First-principles data

compound  space group  case  theory  remark  result  measured
Al4Se4BrClI2  No. 1  -  HSE06+D3(BJ)  without LO-TO splitting  highest zone-center phonon 539 cm⁻¹  -
MoPt2-type VPt2  Immm  -2.25% biaxial strain in the (010) plane  PET-OMAD-S (machine-learned potential)  -  energy relative to the unstrained cell 15.30 meV/atom; mean in-plane stress, positive in tension -8.127 GPa  -
Cu8Ru  No. 139  -  r2SCAN+SOC  -  density of states within about 0.2 eV of the Fermi level 0.649 states/eV per atom  -
InPt2Sc  No. 123  -  r2SCAN+SOC  doubtful  mean Fermi velocity 5.847 10⁵ m/s  -
Hf2BSe  P63/mmc  on the lattice of Hf2CSe  SCAN+rVV10  -  density of states within about 0.2 eV of the Fermi level 0.378 states/eV per atom  -
RhNb  No. 123  +1.6% biaxial strain parallel to (100)  BEEF-vdW  without LO-TO splitting  highest zone-center phonon 202 cm⁻¹  -
3R-tungsten disulphide  -  -  PET-OMAD-S+D3(BJ) (machine-learned potential)  -  mean lattice thermal conductivity at 300 K 124.2 W/(m K); lattice thermal conductivity across the c axis at 300 K 183.2 W/(m K); lattice thermal conductivity along the c axis at 300 K 6.329 W/(m K); mean lattice thermal conductivity at 300 K with a single isotope of each element 165.0 W/(m K)  WS2 (P63/mmc): thermal conductivity = 53 W/(m K) (bilayer), thermal conductivity = 124 W/(m K) (in the basal plane, 295 K), thermal conductivity = 2.9 W/(m K) (along c, 295 K, frequency-domain thermoreflectance)
YAgZrS4  Imma  -  PBEsol  -  hole mass (harmonic mean over directions) 0.346 m_e; shear modulus (Hill average) 24.14 GPa; Young's modulus (Hill average) 65.16 GPa; Poisson's ratio (Hill average) 0.349; longitudinal speed of sound in a polycrystal 4.899 km/s  -
V3W  P4/mmm  -  r²SCAN  -  phonon-limited resistivity at 300 K 17 μΩ cm  -
Al2In3P2Sb3  No. 160  ε_[1-100] = +3%, uniaxial  N12  -  lowest optical phonon at the zone centre (negative if imaginary) 27.43 cm⁻¹  -
NbTiSr2O6  No. 87  ε_[110] = +1%, uniaxial  vdW-DF2  -  density of states within about 0.2 eV of the Fermi level 0.230 states/eV per atom  -
KLaSn2O6  C2/m  on the lattice of KLaTi2O6  DD-r2SCANH+SOC  -  computed smallest direct gap 6.267 eV  -
δ-SnAu  No. 194  -  RPA@r2SCAN  -  formation energy -0.1 eV per atom  formation enthalpy = -30.1 kJ/mol (NiAs type, 298 K)
InTl2Sc6S3  No. 12  -  PBEsol  -  lowest optical phonon at the zone centre (negative if imaginary) 57.43 cm⁻¹  -
Mn4Mg4Si3Ge  No. 107  ε_[110] = +1%, uniaxial  HISS  not the ground state  density of states within about 0.4 eV of the Fermi level 0.235 states/eV per atom; spin polarisation near the Fermi level -16.63 %; largest spin moment on one atom 4.354 μB  -
wurtzite zinc(II) selenide  -  -1% biaxial strain parallel to (11-20)  HSE06  -  computed smallest direct gap 2.512 eV  unstrained ZnSe (wurtzite, P63mc): band gap = 2.8 eV
Na2ScO6Cl  R-3  -  HSE06  -  computed band gap 3.1 eV  -
Ti2Rh2AsP  P-4m2  -  r²SCAN  doubtful  electron effective mass 0.60 electron masses  -
Na2SiS3  Cmc21  -  r²SCAN  -  formation energy -1.2 eV per atom  -
GaNa4ICl4  No. 12  -  r²SCAN  doubtful: two programs disagree under PBEsol  hole mass (harmonic mean over directions) 1.058 m_e  -
hcp Fe  P63/mmc  +2.25% shear strain between [0001] and [1-100]  MEAM (force field)  -  lowest optical phonon at the zone centre (negative if imaginary) 125.8 cm⁻¹  -
TeSO4  No. 46  -  PBEsol  -  formation energy -1.1 eV per atom  -
Mg4TiAg  P4/mmm  -  AM05+SOC  -  volume 19 Å³ per atom  -
MoZrSi2  No. 11  lattice parameters set to ZrTiSi2 values  HSE06  -  density of states within about 0.2 eV of the Fermi level 0.520 states/eV per atom  -
TiZrHfTe6  No. 149  -  rVV10  -  volume 30 Å³ per atom  -
Sn3HfS4Se4  No. 156  -  r²SCAN  -  computed smallest direct gap 0.737 eV  -
Rh2NbMo5  No. 115  -  r²SCAN  -  volume 16 Å³ per atom  -
W3Nb2Ta  No. 38  -  MS-PBEl  -  density of states within about 0.2 eV of the Fermi level 0.653 states/eV per atom  -
Al2CoTi  No. 123  -  r²SCAN  -  density of states within about 0.2 eV of the Fermi level 0.624 states/eV per atom; mean Fermi velocity 3.867 10⁵ m/s; spin polarisation near the Fermi level -17.04 %; largest spin moment on one atom 1.659 μB  -
Ge2Si  No. 156  -  LDA (VWN)  -  computed smallest direct gap 0.578 eV  -
Mo2ReS3Se2Te  No. 8  -  optB88-vdW  doubtful: it includes the strain energy of another functional's geometry  formation energy -0.6 eV per atom  -
Zn2KBO3Cl2  No. 155  +1.5% biaxial strain parallel to (0001)  PBE0  -  computed band gap 6.3 eV  unstrained Zn2KBO3Cl2 (R32): optical gap = 6.39 eV (UV absorption)